HSE12s run on Cu2CdSiS4 (space group Pc, No. 7), with the lattice vectors of Cu2ZnSiS4 finished: calculated smallest direct gap = 3.065 eV; vs experiment: unstrained Cu2CdSiS4 (orthorhombic, Pmn21): band gap = 2.45 eV
N12 run on chalcopyrite ZnGeN2 finished: bulk modulus = 181 GPa
DD-RSH-CAM run on CsKLi2ZrTe4 (space group P2, No. 3), with the lattice vectors of CsKLi2ZrSe4 finished: calculated smallest direct gap = 2.538 eV
HSE03 run on YGe2 (space group I4/mmm) finished: lowest Γ-point phonon frequency excluding acoustic modes (imaginary reported as negative) = 106.4 cm^-1
DFT (r2SCAN) run on Hg2GeSiAs4 (space group I-4, No. 82), ε = +2% along [001], all other strain components zero finished: E(ε) − E(0) = 2.639 meV per atom, longitudinal stress in uniaxial tension (+) or compression (−) = 1.689 GPa
hybrid DFT (HSE06) run on VCrPt4 (space group Pmmm, No. 47), -1.5% uniaxial strain parallel to [010] (remark: doubtful: the cells may be in different spin or electronic states, so their differences needn't come from the stated change) finished: cell volume per atom = 14.8 Å^3/atom
SevenNet-0 (machine-learned potential) run on Sr3CaBr8 (space group I4/mmm, No. 139) (remark: without LO-TO splitting) finished: highest-frequency Γ mode without LO–TO splitting = 136 cm^-1
PBEsol+DMFT run on NiZnGe (space group Imma, No. 74) finished: maximum long-time d-shell magnetic moment in the paramagnetic phase = 0.048 μ_B, highest instantaneous on-site magnetic moment of the d electrons = 0.935 μ_B, effective mass enhancement = 1.114
DFT (r2SCAN) run on Cd2Hg4Se3S3 (space group P1, No. 1) finished: average distance between Se and its 4 nearest neighbours = 2.669 angstrom
rev-vdW-DF2 run on ScLaPt2Al2 (space group P-3m1, No. 164), P = 12 GPa finished: cell volume per atom = 18.3 Å^3/atom
SevenNet-l3i5 (machine-learned potential) run on InTaF6 (space group Fm-3m, No. 225) finished: heat of formation = -2.99 eV atom⁻¹
MACE-MPA-0 (machine-learned potential) run on FeCd2Ag (space group P4/mmm, No. 123), +2% (001) biaxial strain (remark: without LO-TO splitting) finished: highest-frequency Γ mode without LO–TO splitting = 178 cm^-1
DFT (PBEsol) run on SnPb3S3Se (space group R3m, No. 160) finished: cell volume per atom = 25.8 Å^3/atom
M06-2X run on Cu2InAlSe4 (space group I-4) finished: calculated band gap Eg = 4.28 eV
hybrid DFT (HSE06) run on SnSe (space group P6_3mc, No. 186) finished: calculated band gap Eg = 0.29 eV; vs experiment: SnSe (Pnma): band gap = 0.9 eV (approximate)
DFT (PBEsol) run on YNiGa2 (space group R-3m) finished: cell volume per atom = 17.5 Å^3/atom; vs experiment: YNiGa2 (Cmcm): volume = 17.18 Å³/atom (diffraction)
DFT (r2SCAN) run on Mn2B (space group I4/mcm) finished: average DOS within approximately ±0.4 eV of the Fermi level = 0.920 states/eV per atom
PET-OMat-S (machine-learned potential) run on Cd4MgZnSe5Te (space group Cm, No. 8) finished: heat of formation = -0.68 eV atom⁻¹
PET-OMat-S (machine-learned potential) run on Be5Se2Te3 (space group I-4m2) (remark: without LO-TO splitting) finished: highest-frequency Γ mode without LO–TO splitting = 560 cm^-1
DFT (r2SCAN) run on Gd3ZrO (space group P-4m2, No. 115), ε = -4.5% along [001], all other strain components zero finished: calculated band gap Eg = 0.00 eV
hybrid DFT (HSE06) run on Nb5Cr (space group Cmmm, No. 65) finished: cell volume per atom = 16.8 Å^3/atom
DFT (r2SCAN) run on MgRh2NiC (space group P4/mmm, No. 123) finished: average DOS within approximately ±0.2 eV of the Fermi level = 0.218 states/eV per atom
hybrid DFT (HSE06) run on W3V (space group Cmmm) finished: lowest Γ-point phonon frequency excluding acoustic modes (imaginary reported as negative) = 104.2 cm^-1
DFT (r2SCAN) run on Hf2TiN2 (space group R-3m, No. 166), with the lattice vectors of Hf2ZrN2 finished: average nearest-neighbor distance = 2.251 angstrom, mean distance between the titanium site and the 6 closest atoms = 2.244 angstrom